First-principles data

1. CdNiF4 (space group P4/mmm): MACE-MPA-0 (machine-learned potential) (remark: not the ground state) atomic volume 11.9 Å^3/atom
2. In2NSb (space group R3m, No. 160), uniaxially strained by -1.5% along [11-20]: GGA-PBEsol average DOS within approximately ±0.2 eV of the Fermi level 0.366 states/eV per atom, elastic strain energy 0.500 meV atom⁻¹, axial stress under uniaxial loading (tensile positive) -0.576 GPa
3. AuCu3Sn4 (space group C2, No. 5), (001) in-plane biaxial strain of +0.5%: DFT-LDA atomic volume 18.9 Å^3/atom
4. SrAl2TiO6 (space group I-42m, No. 121): HSE03 calculated electronic band gap 2.48 eV
5. Ni4InGe (space group P-6m2, No. 187): revTPSS (remark: doubtful: it includes the strain energy of another functional's geometry) formation energy from the elements -0.16 eV per atom
6. Sn4HfGe3 (space group P3m1, No. 156): SevenNet-l3i5 (machine-learned potential) formation energy from the elements 0.19 eV per atom
7. Ta2NbTiSi4 (space group Pmm2): PET-OMAD-S (machine-learned potential) modulus of rigidity (Hill average) 67.70 GPa, E_Hill 178.8 GPa, polycrystalline Poisson's ratio ν (Hill average) 0.321, polycrystalline longitudinal sound velocity 5.556 km/s, transverse sound velocity vt of the polycrystalline aggregate 2.855 km/s, Debye temperature from elastic constants 382.9 K
8. Ba2PdHgO4 (space group P4/mmm, No. 123): DFT-LDA atomic volume 17.8 Å^3/atom
9. wurtzite gallium nitride (space group P63mc, No. 186), uniaxial ε_[1-100] = +2.4%, ε⊥ = 0: Stillinger-Weber (force field) elastic strain energy 7.202 meV atom⁻¹, axial stress under uniaxial loading (tensile positive) 8.354 GPa
10. NaSnP (space group P4/nmm): MACE-MPA-0 (machine-learned potential) formation energy from the elements -0.06 eV per atom
11. ScTaH2 (space group Pmmm), +0.75% biaxial strain in the (001) plane: PET-OMat-S (machine-learned potential) atomic volume 11.5 Å^3/atom
12. TiSnTaSe6, sheet: PET-OMAD-S (machine-learned potential) formation energy from the elements -0.70 eV per atom
13. GaAlO3 (space group R3c, No. 161), (0001) in-plane biaxial strain of -1.6%: GGA-PBE calculated electronic band gap 3.84 eV [measured: GaAlO3 (alloy, R-3c): band gap 6.45 eV (film, XPS energy-loss onset)]
14. CuGaSSe (space group Cc), +2.4% biaxial strain in the (100) plane: RPBE (remark: doubtful: the gap is so narrow that the bands may be inverted) hole effective mass mh* harmonically averaged over directions 0.477 m₀
15. Pb2SnTiO6 (space group R3m): DFT-LDA (remark: doubtful: it includes the strain energy of another functional's geometry) formation energy from the elements -2.05 eV per atom
16. CoZnO2 (space group Cm, No. 8), (001) in-plane biaxial strain of -2.25%: GGA-PBEsol longest O–X distance (X = first-shell neighbor) 1.974 Å, out-of-plane strain normal to (001) 2.142 %